First-principles data

Hf$_{2}$PtSe$_{6}$ (P-3m1, No. 164), on the lattice of Hf2PtS6
functional: r2SCAN+D3(BJ)
calculated band-gap energy: 0.0 eV

AlMoPt$_{2}$ (P4/mmm, No. 123)
functional: MACE-MPA-0 (machine-learned potential)
wavenumber of the lowest-lying optical phonon at the Brillouin zone centre (negative if imaginary): 79.82 1/cm

In$_{3}$Pd$_{2}$ (P-3m1, No. 164), +2.4% uniaxial strain along [0001], other dimensions held
functional: TM
near-Fermi-level density of states (DOS, window half-width ≈ 0.2 eV): 0.292 states/eV per atom
uniaxial stress (tension positive): 4.282 GPa

Na4ZnAs2 (R-3m), -2.4% biaxial strain in the (0001) plane
functional: PET-MAD-S 1.6 (machine-learned potential)
remark: without LO-TO splitting
highest Γ-point phonon frequency: 340 1/cm

Ni3C (R-3c), +2% uniaxial strain along [11-20], other dimensions held
functional: GGA-PBEsol
remark: without LO-TO splitting
highest Γ-point phonon frequency: 700 1/cm

MoP$_{2}$ (Fd-3m, No. 227)
functional: GGA-PBEsol
calculated band-gap energy: 0.0 eV
expt.: MoP2 (orthorhombic Cmc21): band gap = 0 eV (metallic, no gap)

CdMg$_{5}$O$_{8}$Zn$_{2}$ (P4/mmm, No. 123)
functional: DFT-LDA
electron band mass: 0.30 m0

MnP-type GeNi, -2% uniaxial strain along [001]
functional: HSE06 hybrid DFT
wavenumber of the lowest-lying optical phonon at the Brillouin zone centre (negative if imaginary): 109.2 1/cm

Ag4Au2TaNbSe4S4 (Pmm2)
functional: PET-MAD-S 1.6 (machine-learned potential)
polycrystalline shear modulus in the Voigt-Reuss-Hill approximation: 13.35 GPa
E$_{Hill}$: 33.88 GPa
highest Γ-point phonon frequency of the simulation cell: 396.8 1/cm
mixing enthalpy with respect to P-4m2 Ag$_{4}$Au$_{2}$TaNbS$_{8}$ and P-4m2 Ag$_{4}$Au$_{2}$TaNbSe$_{8}$: -4.017 meV atom⁻¹
Voigt-Reuss-Hill Poisson ratio ν$_{VRH}$: 0.269
longitudinal sound velocity v$_{l}$ (polycrystalline): 2.726 km s⁻¹

CrF$_{6}$GeIn (P3, No. 143), +1.5% uniaxial strain along [11-20], other dimensions held
functional: HSE06 hybrid DFT
calculated band-gap energy: 3.5 eV

wurtzite SeZn (P6$_{3}$mc, No. 186), +0.5% uniaxial strain along [11-20]
functional: GGA-PBEsol
calculated band-gap energy: 1.3 eV
expt.: unstrained SeZn (wurtzite, P63mc): band gap = 2.83 eV (300 K)

KNa2ZnH5 (Immm)
functional: r2SCAN+D4
electron band mass: 0.37 m0